DFT results

crystal  symmetry  case  method  result  experiment
orthorhombic Sr2HgP2  Cmc21  neutral point defect V_Sr (9-fold site), 30-atom cell, from the pure elements  DFT (PBEsol)  E_form 4.30 eV  -
scheelite LaNbO4  -  point defect Ge_Nb, 1 in 8  HSE06 hybrid DFT  calculated largest energy gap near the Fermi level 5.129 eV; calculated HOMO-LUMO gap 0.296 eV; total magnetization of the cell 1 μB; maximum local spin moment 0.204 μB  undoped LaNbO4 (monoclinic fergusonite, C2/c): band gap 4.35 eV (powder, UV-vis diffuse reflectance)